Calculated properties

Hf4N4Y (I4/m, no. 87) was studied in r2SCAN, where its volumetric mass density equals 11.76 g/cm3, its decomposition energy (negative if stable) equals 77 meV/atom, its cohesive energy equals 7.16 eV/atom and its density of states at the Fermi level equals 0.28 per eV per atom.
Within r2SCAN, Al2AsP (P-4m2) is found to have a formation energy per atom of -0.68 eV/atom.
Ag2ZnSnTe4 (I-4) was studied in Boltzmann equation in the hybrid HSE06, where its relative coherence contribution to the lattice thermal conductivity at 300 K (BTE, HSE06) equals 3.93 %, its max-to-min anisotropy ratio of the phonon thermal conductivity at 300 K from HSE06 BTE calculations equals 1.09, its κL along the lowest-κ direction at 300 K (HSE06, BTE) equals 1.78 W/(m K), its HSE06 mean relative line width of the phonon modes at 300 K from the Peierls-Boltzmann equation equals 3.28 % and its directionally averaged HSE06 κL at 300 K equals 1.89 W/(m K).
Within r²SCAN, from the optical spectrum, O3TcTl (Pm-3m, no. 221) is found to have a plasma frequency of the Drude term of 3.18 eV.
Within r²SCAN+rVV10, kieserite-type CoSeO4·H2O is found to have a volumetric mass density of 3.91 g/cm3, a decomposition energy (negative if stable) of 20 meV/atom and a cohesive energy of 3.96 eV/atom.
Be2N3P (Cmc21, no. 36) was studied in BSE on r²SCAN, where its linear dichroism at the P 1s absorption edge equals 0.86 Mb and its Bethe-Salpeter exciton binding energy Eb of the first P 1s absorption peak equals 1.6 eV.
Within r2SCAN, SbSe3Y (Pnma, no. 62) is found to have a high-frequency relative permittivity of 10.86.
Within phonons alone in r²SCAN, at 300 K, AsS4Sc5 (Immm, no. 71) is found to have a conduction-electron mean free path at 300 K calculated with r2SCAN plus any correction for spin-orbit interaction of 3.7 nm and a phonon-limited electrical resistivity at 300 K of 33.06 μΩ-cm.
Within r²SCAN+rVV10, P2Se3 (P21/c, no. 14) is found to have a magnetic moment per atom of 0.00 μB/atom.
Within r²SCAN+U, the (10-12) surface of ErCrTeO6 (P-31c) (remark: 4f levels left out) is found to have an ionization energy of 5.39 eV.
H6Na2O6Pt (P-3, no. 147) was studied in r²SCAN, of the electrons alone, at long wavelengths, where its birefringence magnitude equals 0.145 and its index of refraction (n) equals 1.738.
Within r2SCAN, As2S5 (Fdd2, no. 43) is found to have an electronic contribution to the dielectric constant from r2SCAN of 4.73.
Within r2SCAN, InAl2N3 (Cmc21) is found to have a high-frequency relative permittivity of 5.06, a lowest zone-center optical phonon frequency of 132 1/cm, a highest zone-centre vibrational frequency including the LO shift of 845 1/cm and an average polar-mode frequency ⟨ω⟩ of 409 1/cm.
Within HSE06, Ca3ZnAl4O10 (Pca21) is found to have a calculated energy gap of 5.39 eV.
Within Boltzmann equation in r²SCAN+rVV10, CaO3Sn2 (Pnma, no. 62) is found to have an off-diagonal fraction κOD/κL at 300 K (BTE, r2SCAN) of 3.00 %, a lattice thermal conductivity anisotropy κ_max/κ_min at 300 K (dispersion-corrected r2SCAN) of 4.15, a minimum over directions of the lattice thermal conductivity κl at 300 K from r2SCAN Boltzmann transport of 2.47 W/(m K), a mean phonon Γ/ω (r2SCAN+vdW, 300 K) of 2.2 % and a directionally averaged lattice thermal conductivity κL at 300 K from the r2SCAN phonon BTE of 6.07 W/(m K).
NbSe4 (P-1, no. 2) was studied in HSE06, where its calculated Eg^dir equals 1.15 eV.
The (001) surface of CaRu2Ge2 (I4/mmm) was studied in r2SCAN, where its work function Φ equals 2.51 eV.
Within r2SCAN, antiperovskite NPr3Sn is found to have an a* − b* of 5.4.
Cu2NiO3 (Pmmn, no. 59) was studied in r²SCAN+U, where its V/N equals 9.8 Å3/atom.
Hf2Mg (I4/mmm, no. 139) was studied in r2SCAN, where its formation energy per atom equals 0.01 eV/atom.
chalcopyrite CuGaTe2 (I-42d, no. 122) (temperature: 300) was studied in r²SCAN+rVV10, where its lattice thermal conductivity along the most conductive direction at 300 K (BTE, r2SCAN) equals 13.21 W/(m K), its isotopically pure average lattice thermal conductivity at 300 K (r2SCAN, BTE) equals 13.47 W/(m K), its relative weight of four-phonon processes in the scattering of heat-conducting phonons at 300 K (r2SCAN Boltzmann transport) equals 15.7 %, its cutoff MFP giving half of the total lattice thermal conductivity at 300 K by the BTE with the r2SCAN meta-GGA equals 204.3 nm, its r2SCAN phonon thermal conductivity in the a direction at 300 K from Boltzmann transport theory equals 13.21 W/(m K) and its b-axis κl at T = 300 K obtained by solving the BTE with the r²SCAN functional equals 13.21 W/(m K). When it is measured, the thermal conductivity is 0.064 W/(cm K) (chalcopyrite).
Within r²SCAN+rVV10, from the Fermi surface, Ba2Pd (Pnma, no. 62) is found to have a mean plasma frequency of 2.15 eV.
Within r²SCAN+rVV10, Mg4Ni (I4/m, no. 87) is found to have a volumetric mass density of 2.81 g/cm3, a decomposition energy (negative if stable) of 22 meV/atom, a cohesive energy of 2.47 eV/atom and a density of states at the Fermi level of 0.33 per eV per atom.
Within HSE06, trirutile O6Ta2Zn is found to have a calculated Eg^dir of 4.54 eV. In the lab, O6Ta2Zn (Pbcn) shows a band gap of 4.36 eV.
Within r²SCAN, with independent particles, Cd3Sc (P63/mmc, no. 194) is found to have a k (film, λ = 365 nm) of 2.35 and a film RI at 365 nm of 2.72.
Within Boltzmann equation in the hybrid HSE06, BO3SbSr3 (P63/mmc, no. 194) is found to have a relative coherence contribution to the lattice thermal conductivity at 300 K (BTE, HSE06) of 5.87 %, a lattice thermal conductivity anisotropy κ_max/κ_min at 300 K (HSE06) of 1.02, a κL along the lowest-κL direction (HSE06, 300 K) of 2.53 W/(m K), a mean fractional phonon linewidth ⟨Γ/ω⟩ at T = 300 K from HSE06 of 2.5 % and an average κL at 300 K (HSE06, BTE) of 2.56 W/(m K).
Within r²SCAN+rVV10, C3In2N6 (R-3c, no. 167) is found to have a shear modulus μ of 29 GPa and a Young's modulus (Y) of 77 GPa.
MnSb2O6 (P321) was studied in r²SCAN+U, where its V/N equals 11.9 Å3/atom. Experiment gives MnSb2O6 (P321) a volume of 11.75 Å³/atom (diffraction).
Within r²SCANh, of the electrons alone, at long wavelengths, β-K2SO4-type Ba2O4Si is found to have a birefringence magnitude of 0.028 and an index of refraction (n) of 1.802. In experiments on it, the refractive index is 1.83 (at 589 nm, greatest principal value, immersion).
Within HSE06, on the structure from r²SCAN+rVV10, of the electrons alone, at long wavelengths, HfO2 (Pbcn, no. 60) is found to have a refractive index from the HSE06 hybrid functional of 2.031 and a birefringence Δn calculated with HSE06 of 0.064. In the lab, HfO2 (phase not stated) shows a refractive index of 2.08 (at 480 nm).
rock-salt MgS was studied in r²SCAN's bands fitted to HSE06's (with spin-orbit coupling), where its HSE06+SOC band gap of the bands used equals 3.80 eV.
beta-GaS was studied in strained cells' stresses (r²SCAN+rVV10), where its P-wave modulus (AMSET input) equals 67 GPa.